DFT results

Ca2 Mn1 O6 Ti1 (Fm-3m) by DFT (PBEsol) (remark: not the ground state) → bulk modulus 196 GPa
Ce2RuAlO6 (P4/mmm) by MACE-MPA-0 (machine-learned potential) → bulk modulus 197 GPa
La1 N1 (P63mc), on the lattice of AcN by MACE-MPA-0 (machine-learned potential) → bulk modulus 56 GPa [expt.: La1 N1 (Fm-3m): bulk modulus = 135.5 GPa (powder, high-pressure XRD)]
Al5P2As2Sb (R3m) by PET-OMAD-S (machine-learned potential) → bulk modulus 68 GPa
Cu3 In1 (Pm-3m) by PET-MAD-S 1.6 (machine-learned potential) → bulk modulus 114 GPa
Ge1 Ta1 (P63/mmc) by r2SCAN meta-GGA → bulk modulus 123 GPa
Mo1 N2 Ti1 (C2/m) by DFT (PBEsol) → bulk modulus 335 GPa
In1 O6 Sc3 (Cm) by MACE-MPA-0 (machine-learned potential) → bulk modulus 143 GPa
ordered AlIn0.5Ga0.5Se3 (R3) by SevenNet-0+D3(BJ) (machine-learned potential) → bulk modulus 78 GPa
K2CdZnSb2 (P-6m2) by DFT (PBEsol) → bulk modulus 25 GPa
Ca2AsCl (P3m1) by DFT (PBEsol) → bulk modulus 36 GPa
Pt3 Ru1 Si4 Zr4 (Pm) by SevenNet-0 (machine-learned potential) → bulk modulus 179 GPa
ordered InP0.5Sb0.5 (P3m1) by SevenNet-l3i5 (machine-learned potential) → bulk modulus 43 GPa
ordered Cd0.5Mg0.5S0.75Te0.25 (Pmmm) by SevenNet-l3i5 (machine-learned potential) → bulk modulus 65 GPa
Al1 As3 Ga1 In1 (P63mc) by DFT (PBEsol) → bulk modulus 64 GPa
Al1 In1 S3 (R-3c) by MACE-MPA-0 (machine-learned potential) → bulk modulus 76 GPa